Calculated properties

[DFT-LDA] Mg4IrCu3 in P4/mmm: density of states within about 0.2 eV of the Fermi energy = 0.386 states/eV per atom
[r2SCAN+SOC] ScNbP2 in R-3m, on the lattice of ScZrP2: density of states within about 0.2 eV of the Fermi energy = 0.417 states/eV per atom, ⟨v_F⟩ = 4.553 10⁵ m/s
[HSE06 hybrid DFT] CaPtNiGa2 in I-4m2: density of states within about 0.2 eV of the Fermi energy = 0.317 states/eV per atom
[vdW-DF-C09] HfMoNiSi2 in I-4m2, on the lattice of HfCoNiSi2: density of states within about 0.2 eV of the Fermi energy = 0.677 states/eV per atom
[optB88-vdW] Pt2AuAl in P4/mmm: density of states within about 0.2 eV of the Fermi energy = 0.163 states/eV per atom, shear modulus (VRH average) = 73.01 GPa, Young's modulus (Voigt–Reuss–Hill average) = 194.7 GPa, c11 = 268.2 GPa, c12 = 137.9 GPa, c13 = 169.0 GPa
[DFT (PBEsol)] CoGa in P2_13: density of states within about 0.2 eV of the Fermi energy = 0.919 states/eV per atom, spin polarization ratio near the Fermi energy = -20.42 %, largest local magnetic moment (spin contribution) = 0.403 μB
[TM] IrB in Pnma: density of states within about 0.2 eV of the Fermi energy = 0.115 states/eV per atom
[DFT-LDA] V4NiPd in Cmmm: density of states within about 0.2 eV of the Fermi energy = 1.039 states/eV per atom
[HSE06 hybrid DFT] HfWCS in P-6m2: density of states within about 0.2 eV of the Fermi energy = 0.359 states/eV per atom
[r2SCAN meta-GGA] Y3InN in Pm-3m, +2.25% biaxial strain in the (001) plane, other dimensions held: density of states within about 0.2 eV of the Fermi energy = 0.424 states/eV per atom, Drude plasma energy ħω_p averaged over directions = 3.038 eV, intraband plasma frequency ω_p (E ∥ ab) = 3.066 eV, ħω_p,c = 2.983 eV, bulk resistivity × MFP, directional mean = 23.56 10⁻¹⁶ Ω m², bulk resistivity × MFP, basal plane = 23.14 10⁻¹⁶ Ω m²
[BLYP] Mn4HgSTe4 in R3m, on the lattice of Mg4HgSTe4: density of states within about 0.2 eV of the Fermi energy = 0.510 states/eV per atom, spin polarization ratio near the Fermi energy = -74.53 %, largest local magnetic moment (spin contribution) = 4.394 μB
[vdW-DF-cx] YZrF6 in Fm-3m, +1.5% uniaxial strain along [110]: density of states within about 0.2 eV of the Fermi energy = 0.856 states/eV per atom, strain-induced change in total energy = 0.012 meV/atom, applied uniaxial stress (σ > 0 for tension) = -0.023 GPa
[r2SCAN+SOC] FeB-type HfSi in Pnma: density of states within about 0.2 eV of the Fermi energy = 0.186 states/eV per atom
[DFT-LDA] Nb2P3 in P-6m2: density of states within about 0.2 eV of the Fermi energy = 0.726 states/eV per atom
[HSE06 hybrid DFT] ZrRhPdCu in Pmmm, on the lattice of ZrRhPdAu: density of states within about 0.2 eV of the Fermi energy = 0.211 states/eV per atom, ⟨v_F⟩ = 4.060 10⁵ m/s
[r2SCAN+SOC] Heusler TiCo2Al in Fm-3m: density of states within about 0.2 eV of the Fermi energy = 0.295 states/eV per atom, largest local magnetic moment (spin contribution) = 0.810 μB, maximum absolute m_orb over all atomic sites = 0.017 μB [experiment: ordered moment 0.35 μB (for Co)]
[DFT (PBEsol)] Pt3Pd2Cu in P-3m1: density of states within about 0.2 eV of the Fermi energy = 1.536 states/eV per atom, shear modulus (VRH average) = 70.72 GPa, Young's modulus (Voigt–Reuss–Hill average) = 193.3 GPa, c11 = 379.6 GPa, c12 = 190.8 GPa, c13 = 171.9 GPa
[PBEsol+D3(BJ)] α-Sn, +4.5% biaxial strain in the (001) plane: density of states within about 0.2 eV of the Fermi energy = 0.099 states/eV per atom, strain-induced change in total energy = 23.85 meV/atom, mean in-plane stress (negative in compression) = 2.386 GPa
[r2SCAN meta-GGA] BaPtGe3 in I4mm: density of states within about 0.2 eV of the Fermi energy = 0.344 states/eV per atom, Drude plasma energy ħω_p averaged over directions = 4.653 eV, intraband plasma frequency ω_p (E ∥ ab) = 4.955 eV, ħω_p,c = 3.980 eV, bulk resistivity × MFP, directional mean = 18.37 10⁻¹⁶ Ω m², bulk resistivity × MFP, basal plane = 16.89 10⁻¹⁶ Ω m²
[TASK] La2Al3Ge in P-6m2: density of states within about 0.2 eV of the Fermi energy = 0.364 states/eV per atom
[DFT (PBEsol)] Mn4HgSeTe4 in I-4, on the lattice of Cd4HgSeTe4: density of states within about 0.2 eV of the Fermi energy = 0.138 states/eV per atom, spin polarization ratio near the Fermi energy = -48.17 %, largest local magnetic moment (spin contribution) = 4.442 μB
[mBEEF] Zr2Si2TeSe in P4mm, +2% biaxial strain in the (110) plane (remark: doubtful: it relaxed to a cell whose proportions differ from the given one's by over 8%): density of states within about 0.2 eV of the Fermi energy = 0.234 states/eV per atom, strain-induced change in total energy = 4.373 meV/atom, mean in-plane stress (negative in compression) = 1.660 GPa
[DFT-LDA] ZrCuPdAl in F-43m: density of states within about 0.2 eV of the Fermi energy = 0.390 states/eV per atom, ⟨v_F⟩ = 4.461 10⁵ m/s
[N12] AlB2-type VB2 in P6/mmm, +3% uniaxial strain along [0001], other dimensions held: density of states within about 0.2 eV of the Fermi energy = 0.460 states/eV per atom, ⟨v_F⟩ = 4.323 10⁵ m/s, strain-induced change in total energy = 11.35 meV/atom, applied uniaxial stress (σ > 0 for tension) = 15.56 GPa